First-principles data

We ran PBE+U on wulfenite (PbMoO₄) in #88 and found that its formation energy is -1.91 eV atom⁻¹. As measured, PbMoO4 (I41/a) has a formation enthalpy of -1051.9 kJ/mol (wulfenite, 298.15 K). When ErFeO₃ orthoferrite is calculated with RPBE, the low-frequency dielectric constant is 54.4. When HoVO₄ in #141 is calculated with BLYP, the elastic stiffness constant C33 is 285 GPa, the elastic stiffness constant C44 is 44.4 GPa and the elastic stiffness constant C66 is 21.1 GPa. When HoVO4 (I41/amd) is measured, the C33 is 310.5 GPa, the C44 is 48.5 GPa and the C66 is 16.1 GPa. We ran DFT-LDA on CdI2-type ZrSe₂ and found that its volume per atom is 23.4 Å^3/atom. When Zr₂Ag in #139 is calculated with GGA-PBE, the volume per atom is 21.5 Å^3/atom. Experiment gives it a volume of 21.08 Å³/atom (diffraction). When ZnTe in #216 (structure relaxed with r2SCAN+rVV10) is calculated with G0W0@r2SCAN, plus r2SCAN's shift by spin-orbit coupling, the theoretical direct gap E_g^dir is 2.37 eV. As measured, it has a band gap of 2.25 eV (zinc blende). We ran GGA-PBE on monoclinic Ga₂Se₃ and found that its volume per atom is 26.2 Å^3/atom. When it is measured, the volume is 24.56 Å³/atom (diffraction). When Nb₃Au in #223 is calculated with vdW-DF2, the local spin moment on Nb is 0.00 Bohr magnetons.